Compound; Symmetry; Theory; Remark; Result; measured
Ga₅MgRh₂; Immm; r2SCAN; -; "imaginary part of the interband dielectric function at 0.5 eV 49; imaginary part of the interband dielectric function at 0.75 eV 36; imaginary part of the interband dielectric function at 1 eV 34; imaginary part of the interband dielectric function at 1.25 eV 42; imaginary part of the interband dielectric function at 1.5 eV 33; imaginary part of the interband dielectric function at 2 eV 21"; -
Rh₆Ti₅V; Immm; r2SCAN; -; "mean net atomic charge of Ti from Bader analysis 1.46 e; mean net atomic charge of V from Bader analysis 0.87 e; mean net atomic charge of Rh from Bader analysis -1.36 e"; -
KLiSbBr6; P312; r²SCAN+rVV10; -; absolute local spin moment on Sb including SOC 0.16 μ_B; -
CsH₄N₂O₂P; P4₃2₁2; r2SCAN; -; "electron eff. mass (ab plane) 0.46 mₑ; me*[001] 0.45 mₑ"; -
Ga₂IrLaNi; P4/nmm; r2SCAN; -; "number of electrons in occupied 5d states per Ir atom 8.0; mean energy of the filled iridium 5d states measured from the Fermi level -2.67 eV; number of electrons in occupied 4s states per Ga atom 1.2; mean energy of the filled gallium 4s states measured from the Fermi level -6.72 eV; number of electrons in occupied 4p states per Ga atom 2.2; mean energy of the filled gallium 4p states measured from the Fermi level -3.03 eV"; -
PdPtCu2; R3m; r2SCAN; -; D(EF) 0.41 per eV per atom; -
AlFeGa; I4mm; r2SCAN; -; "imaginary part of the interband dielectric function at 0.5 eV 4.8; imaginary part of the interband dielectric function at 0.75 eV 12; imaginary part of the interband dielectric function at 1 eV 21; imaginary part of the interband dielectric function at 1.25 eV 20; imaginary part of the interband dielectric function at 1.5 eV 19; imaginary part of the interband dielectric function at 2 eV 21"; -
LaS₃Tm; Pnma; HSE06; 4f levels left out; calculated min. direct gap 1.60 eV; band gap = 1.6 eV (diffuse reflectance)